{"compound": "F6 Mn1 Ra2", "space_group": "P3̄m1", "method": "r²SCAN+U", "calculated band gap [eV]": 4.47}
{"compound": "PdGeS3", "space_group": "C2/m", "method": "HSE06", "calculated band gap [eV]": 2.22}
{"compound": "As1 Au1 O8 P2", "space_group": "C2/m", "method": "HSE06", "calculated band gap [eV]": 3.02}
{"compound": "La1 N1 Ru2 Sb1", "space_group": "Cmcm", "method": "r2SCAN", "calculated band gap [eV]": 0.00}
{"compound": "Rb2 Si1 Te4 Zn1", "space_group": "I4̄2m", "method": "HSE06", "calculated band gap [eV]": 1.77}
{"compound": "C₁₁H₁₀N₂O₃", "space_group": "P2₁/m", "method": "HSE06", "calculated band gap [eV]": 2.73}
{"compound": "CsRbCoBr4", "space_group": "P21/m", "method": "HSE06", "calculated band gap [eV]": 4.21}
{"compound": "O3 Pd1 Se1", "space_group": "P2₁/m", "experiment": "O3 Pd1 Se1 (P21/m): optical gap 2.71 eV (nanostructure, 2 layers, UV-vis absorption)", "method": "GW (G₀W₀@r²SCAN)", "calculated band gap [eV]": 2.87}
{"compound": "U2ScB6C3", "space_group": "P6/mmm", "method": "r2SCAN", "calculated band gap [eV]": 0.00}
{"compound": "As6 Ca3 Hf1 Zr2", "space_group": "C2/m", "method": "HSE06", "calculated band gap [eV]": 0.00}
{"compound": "EuS", "space_group": "Pm-3m", "experiment": "EuS (Fm-3m): band gap 1.65 eV", "method": "r2SCAN", "calculated band gap [eV]": 0.00}
{"compound": "Ba4 In1 Zn1", "space_group": "P4/mmm", "method": "r²SCAN+rVV10", "calculated band gap [eV]": 0.00}
{"compound": "Am1 F7 Ge1", "space_group": "P2₁", "method": "HSE06", "calculated band gap [eV]": 3.66}
{"compound": "Nb2 O6 Sr1 Ti2", "space_group": "P4/mmm", "method": "HSE06", "calculated band gap [eV]": 0.00}
{"compound": "Li3 P2 Sc1", "space_group": "P3̄m1", "method": "HSE06", "calculated band gap [eV]": 0.44}
{"compound": "Ca5TiN4F2", "space_group": "Amm2", "method": "HSE06", "calculated band gap [eV]": 2.86}